Compound; Symmetry; System; Method; Remark; Result; experiment
cubic Ca3GaO; Pm-3m, #221; +1.6% (001) biaxial strain; TM; doubtful: the k-mesh, or the interpolation on it, may be too coarse; "energy relative to the unstrained cell 1.684 meV/atom; mean in-plane stress, positive in tension 1.207 GPa"; -
rhombohedral MgHg3SeTe3; R3m, #160; +1.6% (0001) biaxial strain; PET-OMat-S (machine-learned potential); -; volume 35 Å³ per atom; -
monoclinic HgZnCdSe3; Cc, #9; -; HSE; -; calculated smallest direct gap 1.097 eV; -
ZrAuGa2; P4/mmm; -; GGA-PBEsol; -; elastic Debye temperature 299.0 K; -
hexagonal niobium diselenide; P6_3/mmc, #194; -; rVV10; -; energy of formation -0.8 eV per atom; -
double perovskite tricalcium tungstate; -; [100]–[010] shear strain: +2.25%; r2SCAN+SOC; -; calculated smallest direct gap 3.772 eV; -
tetragonal Sn4PbSe5; I4/m, #87; -; DFT-LDA; without LO-TO splitting; top optical phonon 133 cm⁻¹; -
rhombohedral copper chromium diselenide; R3m, #160; -; v2-sregTM; -; net moment 0.7 μB per atom; -
tetragonal TaPtAl; I4mm, #107; -; PET-OMat-S (machine-learned potential); -; "elastic constant C44 120.1 GPa; Poisson's ratio (Hill average) 0.316; longitudinal speed of sound in a polycrystal 4.597 km/s; transverse speed of sound in a polycrystal 2.383 km/s; elastic Debye temperature 316.4 K"; -
orthorhombic ScGaAl2N4; Cmmm, #65; +2% (100) biaxial strain; WC; -; calculated smallest direct gap 2.183 eV; -
tetragonal YFeSi; P4/nmm, #129; -; r²SCAN; -; "density 5.446 g/cm³; mean distance to the nearest neighbour 2.495 Å; lattice constant a 4.039 Å; lattice constant c 6.462 Å; mean distance from the Fe site to its 4 nearest neighbours 2.316 Å"; c = 6.8 Å (powder)
monoclinic HgPtCl6; C2/m, #12; +3% uniaxial strain parallel to [001]; RS-DDH; -; calculated band gap 3.2 eV; -
KGeP; P3m1; -; PET-MAD-S 1.6+D3(BJ) (machine-learned potential); -; "shear modulus (Hill average) 28.82 GPa; Young's modulus (Hill average) 70.39 GPa; elastic constant C11 88.36 GPa; elastic constant C12 19.35 GPa; elastic constant C13 23.76 GPa; elastic constant C33 69.81 GPa"; -
orthorhombic Pb3Se4; Pbam, #55; -; SevenNet-0 (machine-learned potential); -; volume 32 Å³ per atom; -
monoclinic Zr4Cu3PdAl4; P2/m, #10; -; r²SCAN; -; "mean distance from Cu to its 6 nearest neighbours 2.588 Å; mean distance from Pd to its 6 nearest neighbours 2.600 Å"; -
Cu2ZnGeTe2Se2; P1; -; r²SCAN; -; "highest zone-centre vibration of the computed cell 238.0 cm⁻¹; energy of mixing from Cu2ZnGeTe4 and Cu2ZnGeSe4 in the I-4 structure 12.71 meV/atom"; -